Simulation summary

LuTl3 (No. 221)
functional: GGA-PBE
density ρ: 12.17 g/cm3
mean nearest-neighbour (NN) spacing: 3.363 Å
a: 4.756 Å
average distance from the Tl site to its 12 nearest neighbors: 3.363 Å
measured: a = 4.653 Å (diffraction)